{"formula": "double perovskite Ba2YNbO6", "xc": "DFT (PBE)", "calculated Eg (direct) [eV]": 2.973, "experiment": "band gap = 3.8 eV (powder, diffuse reflectance)"}